DFT results

Ti3N4 [Pnma, no. 62], same cell size and shape as Zr3N4; HSEsol+SOC (remark: doubtful: a control may not isolate what it is meant to, or may not be quite as described); calculated energy band gap: 1.8 eV [measured: unstrained Ti3N4 (phase not stated): optical gap 0.93 eV]
Pb6Sn4Se4TeS5 [Pm]; hybrid DFT (HSE06); calculated energy band gap: 0.7 eV
NaRhSe2 [R-3m, no. 166]; hybrid DFT (HSE06); calculated energy band gap: 1.6 eV
CdMnSe2 [Cm, no. 8], (001) biaxial strain, ε = -0.8%; PBE0; calculated energy band gap: 2.8 eV
SrCu3Ge4O12 [Im-3, no. 204], (001) biaxial strain, ε = +1%; hybrid DFT (HSE06); calculated energy band gap: 3.6 eV
CoAg2Cu3 [P3m1, no. 156]; PBEsol+DMFT; calculated energy band gap: 0.0 eV
Ta2In [I4/mmm, no. 139]; hybrid DFT (HSE06); calculated energy band gap: 0.0 eV
AlGaTe2 [Cm], -1.5% biaxial strain in the (001) plane; HSE06+D3; calculated energy band gap: 1.5 eV
Zn2Pb2SSe2Te [Amm2]; v2-sregTM; calculated energy band gap: 0.6 eV
TiTa3Co7Cu [P3m1, no. 156]; mBEEF; calculated energy band gap: 0.0 eV
ilmenite ZnSnO3, uniaxially strained by +0.5% along [0001]; DFT (r2SCAN); calculated energy band gap: 2.2 eV [measured: unstrained ZnSnO3 (R-3): band gap 3.7 eV (powder, optical absorption)]
BaSrCa2Se8 [P422], on the lattice of BaSrCa2Te8; PBEsol+D3(BJ); calculated energy band gap: 0.6 eV